PBE+rVV10L gives monoclinic Sn$_{2}$Zr$_{2}$S$_{7}$Se in Cm a calculated widest gap near the Fermi level of 0.380 eV and a calculated gap between filled and empty levels of 0.380 eV.

HSE06 gives Lu2TaNbO8 in P2 a calculated widest gap near the Fermi level of 5.167 eV and a calculated gap between filled and empty levels of 5.167 eV.

revPBE+D3(BJ) gives tetragonal ordered Cd$_{0.5}$Hg$_{0.5}$S in P$\bar{4}$m2 a calculated widest gap near the Fermi level of 0.352 eV and a calculated gap between filled and empty levels of 0.352 eV.

PBE predicts that neutral $\mathrm{Va_{C}}$ (next to 1 Ge and 3 Si) in trigonal GeSi$_{2}$C$_{3}$ in P3m1 (24-atom supercell) (remark: doubtful) has a calculated widest gap near the Fermi level of 0.484 eV.

r2SCAN predicts that the point defect Sb_Sn in SnHfZn2O6 in R3 (1/4 substitution) has a calculated widest gap near the Fermi level of 2.604 eV and a calculated gap between filled and empty levels of 0.000 eV.

HSE06@PBE gives $\mathrm{Si_{As}}$ in rhombohedral Ag$_{3}$AsS$_{3}$ in R3c (dopant: Si, 25%) a calculated widest gap near the Fermi level of 1.022 eV, a calculated gap between filled and empty levels of 1.022 eV, a net spin moment of the cell of 1 μB and a largest spin moment on one atom of 0.214 μB. When undoped Ag3AsS3 (proustite, R3c) is measured, the band gap is 1.85 eV (powder, diffuse reflectance spectroscopy).

HSE06@PBE gives a neutral Si-on-Ge antisite (site 3 of 3) in Ge3SiO8 in P2 (24-atom cell) a calculated widest gap near the Fermi level of 4.418 eV and a calculated gap between filled and empty levels of 4.418 eV.

HSE06@PBE predicts that a neutral O vacancy (site 5 of 6) in HfZr3O8 in Pmm2 (24-atom cell) has a calculated widest gap near the Fermi level of 3.492 eV and a calculated gap between filled and empty levels of 1.822 eV.

HSE06 gives a neutral Te vacancy in Li2Cu2SeTe in P4mm (24-atom cell) a calculated widest gap near the Fermi level of 1.405 eV and a calculated gap between filled and empty levels of 1.405 eV.

HSEsol gives neutral $\mathrm{Va_{Zr}}$ (4-fold site) in tetragonal TiZr$_{2}$HfO$_{8}$ in I$\bar{4}$ (24-atom supercell) a calculated widest gap near the Fermi level of 2.627 eV, a calculated gap between filled and empty levels of 1.450 eV, a net spin moment of the cell of 4 μB and a largest spin moment on one atom of 0.643 μB.

HSE06 gives trigonal ordered WS$_{1.5}$Se$_{0.5}$ in P3m1 (ε$_{biaxial}$ = +1%, strain plane (0001)) a calculated widest gap near the Fermi level of 1.356 eV and a calculated gap between filled and empty levels of 1.356 eV.

PW91 gives BAs in I-4m2 (under -0.8% of biaxial strain in the (001) plane) a calculated widest gap near the Fermi level of 1.138 eV and a calculated gap between filled and empty levels of 1.138 eV. In the lab, unstrained BAs (zincblende, F-43m) shows a band gap of 1.83 eV (single crystal, UV-Vis transmission).

r2SCAN+D4 predicts that neutral $\mathrm{Va_{N}}$ in wurtzite AlN in P6$_{3}$mc (48-atom supercell) has a calculated widest gap near the Fermi level of 2.946 eV and a calculated gap between filled and empty levels of 0.662 eV. Experiment gives undoped AlN (2H, P63mc) a band gap of 6.2 eV (300 K).

HSE06@PBE gives alpha-LiAlO2 in R-3m a calculated widest gap near the Fermi level of 8.706 eV and a calculated gap between filled and empty levels of 8.706 eV.

HSE06 predicts that a 2D form of BiSbS$_{3}$ has a calculated widest gap near the Fermi level of 1.427 eV and a calculated gap between filled and empty levels of 1.427 eV.

HSE06@PBE predicts that neutral $\mathrm{Si_{Ge}}$ in hexagonal ordered Ge$_{1.5}$Si$_{1.5}$N$_{4}$ in P$\bar{6}$ (28-atom supercell) has a calculated widest gap near the Fermi level of 4.849 eV and a calculated gap between filled and empty levels of 4.849 eV.

r2SCAN+rVV10 gives $\mathrm{P_{Se}}$ in sulvanite-type VCu$_{3}$Se$_{4}$ (site fraction 1/16) a calculated widest gap near the Fermi level of 0.837 eV and a calculated gap between filled and empty levels of 0.000 eV.

HSE06@PBE gives cristobalite-type GeO$_{2}$ in P4$_{1}$2$_{1}$2 a calculated widest gap near the Fermi level of 5.302 eV and a calculated gap between filled and empty levels of 5.302 eV. Measurements on GeO2 (rutile, P42/mnm) find a band gap of 4.68 eV (10 K, optical absorption).

HSE06@PBE predicts that Zn substituting for Mg in perovskite KMgF3 in Pm-3m (1 in 8) has a calculated widest gap near the Fermi level of 9.050 eV and a calculated gap between filled and empty levels of 9.050 eV.

HSE06+D3(BJ) gives InScZnO4 in R3m a calculated widest gap near the Fermi level of 3.494 eV and a calculated gap between filled and empty levels of 3.494 eV.

mBJ predicts that galena (PbS) in Fm-3m has a calculated widest gap near the Fermi level of 1.235 eV and a calculated gap between filled and empty levels of 1.235 eV. Measurements on it find a band gap of 0.4 eV (bulk).

LDA predicts that monoclinic SnCdO$_{3}$ in C2/m has a calculated widest gap near the Fermi level of 0.650 eV and a calculated gap between filled and empty levels of 0.650 eV. In the lab, SnCdO3 (Pnma) shows a band gap of 3.0 eV (powder).

PBE predicts that neutral $\mathrm{Va_{S}}$ (site 2 of 2) in rhombohedral Ga$_{2}$InAlS$_{6}$ in R3 (30-atom supercell) (remark: doubtful) has a calculated widest gap near the Fermi level of 1.088 eV and a calculated gap between filled and empty levels of 1.088 eV.

r2SCAN gives neutral $\mathrm{Va_{Li}}$ (site 1 of 2) in rhombohedral ZrLi$_{2}$TeO$_{6}$ in R3 (40-atom supercell) a calculated widest gap near the Fermi level of 3.680 eV and a calculated gap between filled and empty levels of 0.000 eV. As measured, undoped ZrLi2TeO6 (R3) has an optical gap of 4.06 eV (at an unstated temperature).